First-principles data

When BiSeI (Pnma) is measured, the smallest direct gap is 1.39 eV (film, room-temperature photoluminescence peak). Within HSE06+D3(BJ), BiSeI (bismuth selenide iodide) (space group P21/m) (-0.5% equibiaxial strain in (100)) is found to have a computed lowest direct bandgap of 2.126 eV.
Fe2CoPdNi4 (space group P4/mmm) was studied in PBEsol, where its elastic modulus C44 equals 141.8 GPa, its Poisson's ratio νH in the Hill approximation equals 0.298, its vL (polycrystal) equals 6.099 km s⁻¹, its shear sound speed (polycrystalline) equals 3.273 km s⁻¹ and its Debye temperature ΘD from the average sound velocity equals 486.2 K.
Measurements on CdSnO3 (Pnma) find a band gap of 3.0 eV (powder). Within PBEsol+D3(BJ), CdSnO3 (cadmium metastannate) (space group R-3c) is found to have a computed lowest direct bandgap of 0.772 eV.
Cu5SnGe (space group P4/mmm) was studied in PET-OMat-S (machine-learned potential), where its lowest optical-branch frequency at the BZ center (negative for an imaginary mode) equals 34.80 cm^-1.
Measurements on unstrained ZrSiO4 (amorphous) find a band gap of 6.0 eV. Within PBEsol, reidite (zirconium(IV) silicate) (+1.5% equibiaxial strain in (110)) is found to have a computed bandgap of 4.13 eV.
HgMn3Se3Te (space group P3m1) (in the ferromagnetic phase) was studied in MVS, where its net spin moment equals 1.87 μB per atom.
SrAl2SnO6 (space group P-3m1) was studied in HSE06+D3, where its volume per atom equals 11.9 A^3/atom.
Within BLYP, Mn2Zn5Ga (space group Pbam) is found to have a net spin moment of 0.66 μB per atom.
Within LDA (VWN), MgZr4N5 (space group I4/m) is found to have a near-Fermi-level density of states (DOS, window half-width ≈ 0.2 eV) of 0.227 states/eV per atom.
NaIn2Br3 (space group C2/m) (C2 order with 50% unlike pairs) was studied in CAM-B3LYP, where its computed bandgap equals 5.21 eV.
YRuAu (space group Imma) was studied in PET-OMat-S (machine-learned potential), where its formation energy from the elements equals -0.43 eV per atom.
Within r²SCAN, Ag4Ga4S6TeSe (space group P1) is found to have a D_calc of 5.031 g/cm3, an average nearest-neighbour interatomic distance of 2.383 angstrom, an a of 6.683 angstrom, a lattice parameter b of 6.815 angstrom, a unit cell dimension c of 8.296 angstrom and a mean Ga-site bond distance (CN = 4) of 2.348 angstrom.
LaAgSbF (space group P4/nmm) (ε_[001] = -3%, uniaxial) was studied in PBEsol+D3(BJ), where its near-Fermi-level density of states (DOS, window half-width ≈ 0.2 eV) equals 0.035 states/eV per atom.
Within MS-B86bl, Pt2Pd8MgInGe2 (space group I4/mmm) ((001) in-plane biaxial strain of +3.6%, no out-of-plane cell relaxation) is found to have a near-Fermi-level density of states (DOS, window half-width ≈ 0.4 eV) of 0.701 states/eV per atom.
Within SevenNet-0 (machine-learned potential), Y3BiO7 (space group Cmcm) is found to have a modulus of rigidity (Hill average) of 65.04 GPa, a Hill-averaged Young's modulus of 169.3 GPa, a Poisson's ratio νH in the Hill approximation of 0.302, a vL (polycrystal) of 6.082 km s⁻¹, a shear sound speed (polycrystalline) of 3.241 km s⁻¹ and a Debye temperature ΘD from the average sound velocity of 443.9 K.
Sb2SO6 (space group Ccce) (on the lattice of Sb2SeO6) was studied in Hartree-Fock, where its computed bandgap equals 9.92 eV.
Within r²SCAN, KRb2Ag3BiSb (space group R3m) is found to have a lowest optical-branch frequency at the BZ center (negative for an imaginary mode) of 42.62 cm^-1.
Within PBEsol, Ca2AlNbO6 (space group C2/m) is found to have a formation energy from the elements of -3.13 eV per atom.
NaCdBr3 (space group R-3) was studied in HSE06 (remark: doubtful), where its harmonic mean of the directional hole effective masses equals 1.405 m₀.
FeNiB2 (space group Amm2) was studied in PBEsol, where its near-Fermi-level density of states (DOS, window half-width ≈ 0.2 eV) equals 0.449 states/eV per atom, its average band velocity magnitude at EF equals 3.069 10⁵ m/s, its spin polarization P close to the Fermi level equals 5.89 % and its largest atomic spin magnetic moment equals 0.982 Bohr magnetons.
Within optPBE-vdW, Y2Fe2In (space group Cmmm) (+0.8% biaxial strain in the (010) plane) is found to have a volume per atom of 21.2 A^3/atom.
RbCo3O6 (space group C2/m) (-1% biaxial strain in the (010) plane) was studied in SevenNet-l3i5 (machine-learned potential), where its strain energy per atom equals 0.754 meV/atom and its mean biaxial stress (tension positive) equals -0.862 GPa.
CaAg6Sn2 (space group P4/mmm) was studied in r²SCAN, where its near-Fermi-level density of states (DOS, window half-width ≈ 0.2 eV) equals 0.277 states/eV per atom.
Within HSE06, RbSeO2F (space group P21/m) (-1.6% equibiaxial strain in (001)) is found to have an a of 4.584 angstrom, a lattice parameter b of 6.229 angstrom, a unit cell dimension c of 7.644 angstrom, a D_calc of 3.432 g/cm3, an average nearest-neighbour interatomic distance of 1.940 angstrom and a d_min(F–first shell) of 1.862 angstrom.